DFT results

Crystal & Space group & System & Theory & Remark & Result & experiment \\
\hline
CaRh₂B₂ & Fddd & (010) surface plane, 4.6 Å thin film & r²SCAN+SOC & - & work function 4.21 eV & - \\
Al3Sb2As & Cmcm & - & MACE-MPA-0 (machine-learned potential) & - & formation energy -0.05 eV per atom & - \\
Mo₂Si₅C₇ & R3m & substitutional indium on the molybdenum site (site 2 of 2), with 12.5% indium & PBEsol & - & density of states within about 0.4 eV of the Fermi level 0.240 states/eV per atom & - \\
HfTi₅NbN₇ & Imm2 & - & PET-OMAD-S (machine-learned potential) & - & bulk modulus 266 GPa & - \\
Sr₂PdAuIn₄ & Amm2 & (010) surface plane, 4.6 Å thin film & r²SCAN+SOC & doubtful: it includes the strain energy of another functional's geometry & surface energy 0.86 J/m² & - \\
Cd₃HgZn₃S₇ & R3m & neutral vacant zinc site (site 1 of 3), 42-atom supercell & PBEsol & doubtful & net spin moment of the cell 0.149 μB; largest spin moment on one atom 0.022 μB & - \\
Sc₂TeSe & R3m & - & LDA & doubtful: it includes the strain energy of another functional's geometry & formation energy -1.51 eV per atom & - \\
BaTaNb₃O₆ & I4/mmm & - & r²SCAN & - & density 7.994 g/cm³; mean distance to the nearest neighbour 2.157 Å; lattice constant a 5.920 Å; lattice constant c 16.43 Å; mean distance from Nb to its 4 nearest neighbours 2.108 Å; mean distance from Ta to its 4 nearest neighbours 2.080 Å & - \\
Hf₂ZrS₄Se₂ & C2 & 2D slab, 3 ML & PET-MAD-S 1.6+D3(BJ) (machine-learned potential) & - & cleavage energy 0.35 J/m² & - \\
Y2AuSi2 & P4/mbm & - & v2-sregTM & - & density of states within about 0.2 eV of the Fermi level 0.542 states/eV per atom & - \\
TiWO₅ & Pmm2 & - & TM & doubtful: it includes the strain energy of another functional's geometry & formation energy -2.39 eV per atom & - \\
Mg₃Ru₂Ga₃ & P-62m & substitutional nickel on the ruthenium site, sublattice concentration 1/6 & r²SCAN+rVV10 & - & density of states within about 0.4 eV of the Fermi level 0.455 states/eV per atom & - \\
YScGa2N4 & P2/m & neutral N vacancy (next to 3 Ga, 1 Sc and 2 Y), 32-atom cell & LDA & doubtful: the moment doesn't fit the electron count, so bands are partly filled on this k-mesh & net spin moment of the cell 0.735 μB; largest spin moment on one atom 0.105 μB & - \\
La2RuZn3 & R-3m & neutral La vacancy, 24-atom cell & HSE06 & - & density of states within about 0.4 eV of the Fermi level 0.469 states/eV per atom & - \\
BaRhPt₂Ga₄ & R-3m & substitutional copper on the rhodium site, sublattice concentration 1/4 & PBEsol & - & substitution energy 1.03 eV & - \\
Au₅BiS₄ & P-1 & (100) surface plane, 12.1 Å thin film & PBEsol & - & surface energy 0.25 J/m² & - \\
NbW3S6Se2 & Imm2 & Sb substituting for Se, 1 in 4 & rVV10 & - & density of states within about 0.4 eV of the Fermi level 0.424 states/eV per atom & - \\
BeHgS₂ & Pmn2₁ & (100) surface plane, 3.7 Å thin film & PBEsol & - & ionization energy 6.34 eV & - \\
Sr₃PdGa₃ & P-1 & neutral vacant strontium site (next to 5 Ga and 3 Pd), 28-atom supercell & r²SCAN & - & density of states within about 0.4 eV of the Fermi level 0.674 states/eV per atom & - \\
Zr4GeC2S & P-6m2 & (11-20) surface, 5.0 Å film & HSE06 & doubtful: it includes the strain energy of another functional's geometry & surface energy 2.21 J/m² & - \\
TiO₂-II & Pbcn & (110) surface plane, 7.0 Å thin film & HISS & - & ionization energy 9.28 eV & TiO2 (P42/mnm): ionisation energy = 8.2 eV ((110) face) \\
IrRhZnSn & F-43m & - & MACE-MPA-0 (machine-learned potential) & without LO-TO splitting & highest zone-center phonon 174 cm⁻¹ & - \\
Au₅Ag₂Cu & C2/m & neutral copper self-interstitial, 32-atom supercell, elemental reference states & AM05 & doubtful: it includes the strain energy of another functional's geometry & formation energy 1.39 eV & - \\
In₂CrMnO₆ & P1 & substitutional nitrogen on the oxygen site (site 4 of 6), sublattice concentration 1/18 & PBEsol & - & net spin moment of the cell 20 μB; largest spin moment on one atom 3.378 μB & - \\